DFT results

We ran r2SCAN on half-Heusler NbFeSb and found that its E_f is -0.27 eV/atom.
We ran PBEsol on Ga₂AlN₃ [P3m1] (-1% biaxial strain in the (0001) plane) and found that its energy difference ΔE with respect to the unstrained lattice is 3.337 meV atom⁻¹ and its mean in-plane stress (negative in compression) is -4.753 GPa.
When rock-salt SrSe [Fm3̄m] is calculated with PBEsol on HSE06 bands + spin-orbit coupling, the mean mobility of electrons over crystal directions at 300 K is 53.02 cm²/Vs.
We ran GFN1-xTB (tight binding) on SiC [P6̄m2] (-1.5% biaxial strain in the (0001) plane) (remark: doubtful: it relaxed to a cell whose proportions differ from the given one's by over 8%) and found that its atomic volume is 15.6 Å^3/atom. When unstrained SiC (R3m) is measured, the volume is 10.36 Å³/atom (diffraction).